Simulation summary

barium strontium zirconium oxide BaSrZr$_{2}$O$_{6}$ in P4/mmm, No. 123
functional: PBEsol
E$_{form}$: -3.50 eV per atom

AuCu3-type LaPd$_{3}$, -3% equibiaxial strain in (001), other strain components zero
functional: PBE
wavenumber of the lowest-lying optical phonon at the Brillouin zone centre (negative if imaginary): 100.8 cm^-1

Hf$_{4}$Se$_{5}$Te$_{3}$ in Cm, No. 8, Cm site ordering, fraction of unlike pairs = 33%
functional: PBE+D3(BJ)
mean atomic volume: 25.9 A^3/atom

Ge3N2 in R3m
functional: PBEsol
density of states N(E) averaged over approximately E$_{F}$ ± 0.2 eV: 0.230 states/eV per atom

β-Ga2O3 in C2/m
functional: MACE-MPA-0+D3(BJ) (machine-learned potential)
mean atomic volume: 10.7 A^3/atom
experimental value: volume 10.44 Å³/atom (273 K, diffraction)

Ag2TaNbO6 in R3
functional: PBE
Debye temperature from elastic constants: 309.7 K

L12 PdCu3 in Pm-3m, +2% biaxial strain in the (001) plane
functional: PBEsol
remark: without LO-TO splitting
highest Γ-point phonon frequency: 248 cm^-1

Sn$_{6}$Ge$_{3}$Si in R3m, No. 160, under biaxial strain of +1.6% in the (0001) plane
functional: PBE
cell parameter a: 4.504 Å
cell parameter along the c axis: 54.28 Å
density: 5.006 g/cm^3
average nearest-neighbor distance: 2.697 Å
minimum first-shell distance around Sn: 2.626 Å
first-shell Sn bond distance (max.): 2.876 Å

TiTaAl2 in P4/mmm
functional: PET-OMat-S (machine-learned potential)
remark: without LO-TO splitting
highest Γ-point phonon frequency: 305 cm^-1

intermetallic WMo in Cmmm, No. 65, at a pressure of 6 GPa
functional: MACE-MPA-0 (machine-learned potential)
mean atomic volume: 15.6 A^3/atom

intermetallic Co$_{5}$Pt$_{3}$Ni$_{2}$ in P4/mmm, No. 123
functional: EAM (force field)
elastic tensor component C$_{44}$: 101.1 GPa
Hill-averaged Poisson ratio: 0.360
longitudinal sound velocity v$_{l}$ (polycrystalline): 4.505 km s⁻¹
transverse sound velocity v$_{t}$ of the polycrystalline aggregate: 2.107 km s⁻¹
Debye temperature from elastic constants: 307.5 K

intermetallic FePt$_{2}$ in I4/mmm, No. 139, at the lattice parameters of FeNi$_{2}$
functional: r²SCAN
computed E$_{g}$: 0.00 eV

Zn$_{5}$S$_{3}$SeTe in Imm2, No. 44
functional: PBEsol
average electron effective mass: 0.13 m_0

Y2PdInSn4 in P4/mmm, +3% uniaxial strain along [110]
functional: PBEsol
average transverse strain: -1.000 %

InGaScAlO$_{6}$ in R3, No. 146, under uniaxial strain of +3% in the [0001] direction, other dimensions fixed
functional: PBE
average nearest-neighbor distance: 2.003 Å
minimum first-shell distance around In: 2.123 Å
first-shell In bond distance (max.): 2.316 Å

strontium titanium ruthenium oxide Sr$_{2}$TiRuO$_{6}$ in I4/m, No. 87, under biaxial strain of +1.2% in the (001) plane
functional: PBE
computed E$_{g}$: 0.00 eV

W$_{2}$CAl in R$\bar{3}$m, No. 166
functional: PET-OMAD-S (machine-learned potential)
wavenumber of the lowest-lying optical phonon at the Brillouin zone centre (negative if imaginary): 87.57 cm^-1

indium gallium aluminum oxide InGa$_{2}$AlO$_{6}$ in Cm, No. 8
functional: SevenNet-l3i5 (machine-learned potential)
bulk modulus B$_{0}$: 146 GPa

intermetallic Ag$_{2}$Cu$_{2}$Al in I4mm, No. 107
functional: PBEsol
cell parameter a: 2.981 Å
cell parameter along the c axis: 15.90 Å
density: 8.691 g/cm^3
average nearest-neighbor distance: 2.568 Å
minimum first-shell distance around Ag: 2.655 Å
first-shell Ag bond distance (max.): 3.094 Å

zinc-blende MgS
functional: PBE+D3(BJ)
bulk modulus B$_{0}$: 61 GPa
experimental value: MgS (Fm-3m): bulk modulus 78.9 GPa (powder, high-pressure equation of state)

hcp Cu in P6$_{3}$/mmc, No. 194
functional: EAM (force field)
mean atomic volume: 12.0 A^3/atom
experimental value: Cu (Fm-3m): volume 11.49 Å³/atom (180 K, diffraction)

TiGeO$_{4}$ in Cmmm, No. 65
functional: GW (G0W0 from PBE)
computed E$_{g}$: 2.74 eV

6H-PbI2 in P3m1
functional: LDA
computed E$_{g}$: 1.90 eV
experimental value: PbI2 (hexagonal, P-3m1): band gap 2.32 eV (298 K)

SrCaPI in Pmm2, No. 25, at a pressure of 4.5 GPa
functional: PBEsol
wavenumber of the lowest-lying optical phonon at the Brillouin zone centre (negative if imaginary): -58.67 cm^-1